r2SCAN+rVV10 gives Hf3GeN (Cmcm, orthorhombic) a calculated band-gap energy of 0.00 eV.

perturbation theory (r2SCAN) gives Li3Sb (P63/mmc, hexagonal) an ε_inf specified in the AMSET settings of 7.2.

r2SCAN+rVV10 predicts that AlHg2CuS4 (I-42m, tetragonal) has a total magnetic moment per atom of 0.00 μ_B/atom.

r²SCAN predicts that Cd3SiO5 (P4/nmm, tetragonal) has an atomic volume of 12.9 Å^3/atom.

HSE06 gives brownmillerite In2Ba2O5 a calculated band-gap energy of 2.19 eV. Experimentally, it has an optical gap of 2.94 eV (at an unstated temperature, by diffuse reflectance spectroscopy, on a polycrystal).

r²SCAN predicts that BiHoS3 (R3c, rhombohedral) has a formation enthalpy of -1.39 eV per atom.

PBEsol gives NiSc2Ge (P21/m, monoclinic) a ρλ product of 47.9 10⁻¹⁶ Ω m², a product of bulk resistivity and mean free path along the most favourable axis of 26.9 10⁻¹⁶ Ω m², a resistivity times electron mean free path along the axis where the product is largest of 123.8 10⁻¹⁶ Ω m² and a signed spin polarisation of the current (majority +, minority −) of 0.00 %.

r²SCAN gives HfTi4N4 (C2/m) a line resistivity at 8 nm linewidth and 300 K (square cross-section, r2SCAN) of 64.7 μΩ-cm.

r2SCAN+rVV10 gives a (001)-oriented surface of LaI2Br (Cmc21, orthorhombic) a surface energy of 0.22 J/m2.

r²SCAN predicts that a (0001)-oriented surface of W2RbO6 (R3m, rhombohedral) has a surface energy of 0.65 J/m2.

Eliashberg theory (on r2SCAN's linear response, with PBEsol's spin-orbit correction) predicts that Sc2SbO (Pmmn, orthorhombic) has a λ⟨ω²⟩ (r2SCAN, with any SOC correction) of 273 meV² and a logarithmic average phonon frequency ω_log of 18.4 meV.

r²SCAN gives filled skutterudite Fe4LaSb12 an atomic volume of 22.7 Å^3/atom.